DFT results

GaIn₃Te₄ in #156, biaxially strained by -1% in the (0001) plane; HSE06@PBE; computed E_gap: 0.9 eV
HfSi₃C₂Ge₂ in #156; PET-MAD-S 1.6 (machine-learned potential); bulk elastic modulus: 129 GPa
InNi₂Sb in #31; PBEsol; DOS within ~0.2 eV of EF: 0.388 states/eV per atom
ZnSiO₃ in #8, biaxially strained by -1% in the (001) plane; PBEsol; unit-cell parameter a: 11.81 Å; lattice constant b: 2.784 Å; cell parameter along the c axis: 6.276 Å; crystallographic density Dx: 4.786 g/cm^3; nearest-neighbor distance averaged over all atoms: 1.737 Å; minimum distance from Zn to its nearest neighbors: 1.818 Å [lab value: unstrained ZnSiO3 (amorphous): density = 3.86 g/cm³ (glass)]
ZrRu3C in Pm-3m, at 2 GPa; PET-OMat-S (machine-learned potential) (remark: without LO-TO splitting); maximum zone-center phonon frequency (no LO-TO splitting): 521 cm⁻¹
VTiO₄ in #65, biaxially strained by +3% in the (001) plane; PBE; first-shell O bond distance (max.): 2.102 Å; lattice strain perpendicular to the (001) planes: -1.500 %
SnGaCo₂ in #123, pressurized to 9 GPa; LDA; magnetic moment: 0.3 Bohr magnetons per atom
Co₃Ti₂ZrP₃ in #46; PBE; unit-cell parameter a: 7.229 Å; lattice constant b: 10.50 Å; cell parameter along the c axis: 6.104 Å
W₅Ta₃ in #47; PBEsol; DOS within ~0.2 eV of EF: 0.498 states/eV per atom
InSc₃N₄ in #12, biaxially strained by -1% in the (001) plane; LDA; average volume per atom: 11 Å3/atom
SnGe₃SSe₃ in #6, [001] axis strained uniaxially by +3%; rev-vdW-DF2; average volume per atom: 24 Å3/atom
anatase-type ZrO₂; LDA; formation energy per atom: -3.8 eV per atom [lab value: ZrO2 (baddeleyite, P21/c): formation enthalpy = -1097.5 kJ/mol, or -3.7915 eV/atom (298.15 K)]
alpha-GeTe in R3m; CHGNet 0.3.0 (machine-learned potential) (remark: without LO-TO splitting); maximum zone-center phonon frequency (no LO-TO splitting): 47 cm⁻¹ [lab value: highest zone-centre phonon = 122 cm⁻¹ (rhombohedral, A1 mode, Raman)]
In₆PAs₅ in #156; GFN1-xTB (tight binding); average volume per atom: 28 Å3/atom
GaP in R-3m, -0.8% biaxial strain in the (10-10) plane; GFN1-xTB (tight binding); average volume per atom: 23 Å3/atom [lab value: unstrained GaP (F-43m): volume = 20.24 Å³/atom (diffraction)]
AlRuLa₂O₆ in #123; r²SCAN; DOS within ~0.2 eV of EF: 0.186 states/eV per atom; spin polarization around the Fermi energy: -47.06 %
body-centered cubic W; PBEsol; crystallographic density Dx: 19.46 g/cm^3; nearest-neighbor distance averaged over all atoms: 2.731 Å; unit-cell parameter a: 3.154 Å; mean distance between the tungsten site and the 8 closest atoms: 2.731 Å [lab value: density = 19.3 g/cm³ (bcc, wire), a = 3.15 Å (bcc, 298 K)]
WNbNaO₆ in #74; r²SCAN; computed Eg^dir: 3.435 eV
beta-brass (CuZn) in Pm-3m; PBE; DOS within ~0.2 eV of EF: 0.250 states/eV per atom; Fermi velocity averaged over the Fermi surface: 13.04 10⁵ m/s; polycrystalline shear modulus in the Voigt-Reuss-Hill approximation: 30.45 GPa; modulus of elasticity (Hill average): 83.74 GPa; stiffness matrix element C11: 117.9 GPa; stiffness matrix element C12: 108.6 GPa [lab value: shear modulus = 36.9 GPa (298 K, Hill average of single-crystal elastic constants, ultrasonic), C11 = 129.1 GPa (single crystal), C12 = 109.7 GPa (bcc, single crystal, ordered); CuZn (bcc): Young's modulus = 98.067 GPa (polycrystal)]
LiBS₂ in #160, pressurized to 8 GPa; GW (G0W0 from PBE); computed E_gap: 1.9 eV
SnSi₂Ge₃ in #44, [001] axis strained uniaxially by +0.5%; PBEsol; average volume per atom: 24 Å3/atom
SiWO5 in Pm, +1.5% biaxial strain in the (001) plane, other dimensions held; rev-vdW-DF2 (remark: doubtful); conduction-band effective mass: 2.43 m_e
NbHfC₂ in #227; PBE; crystallographic density Dx: 10.35 g/cm^3; nearest-neighbor distance averaged over all atoms: 2.268 Å; unit-cell parameter a: 9.118 Å
SrTi2B2O7 in R32, -1.5% uniaxial strain along [11-20]; LDA+U; magnetic moment: 0.2 Bohr magnetons per atom
GaInPAs in #6, biaxially strained by +1.2% in the (100) plane; PBEsol; E_strained − E_unstrained: 1.924 meV per atom; average in-plane stress (σxx + σyy)/2 (tensile > 0): 1.172 GPa
Hf₂CaBaO₆ in #6; HSE06@PBE; computed E_gap: 5.3 eV
AlScN₂ in #156; PBE; crystallographic density Dx: 3.298 g/cm^3; nearest-neighbor distance averaged over all atoms: 1.953 Å; unit-cell parameter a: 3.340 Å; cell parameter along the c axis: 5.210 Å; mean distance between the aluminum site and the 4 closest atoms: 1.967 Å
FeCo3 in Pmmm, -2% uniaxial strain along [010]; PBEsol; unit-cell parameter a: 2.490 Å; lattice constant b: 3.405 Å; cell parameter along the c axis: 4.973 Å; crystallographic density Dx: 9.164 g/cm^3; nearest-neighbor distance averaged over all atoms: 2.442 Å; minimum distance from Fe to its nearest neighbors: 2.460 Å
InSbNi2O6 in R3; PBEsol; average volume per atom: 11 Å3/atom
GeSiCSn in #160; PBEsol; average volume per atom: 18 Å3/atom
LiNa₃Br₄ in #215; PBE (remark: doubtful); mh* (harmonic average over directions): 1.807 m_e
LaScO3 in I4/mcm; PBE; mh* (harmonic average over directions): 0.804 m_e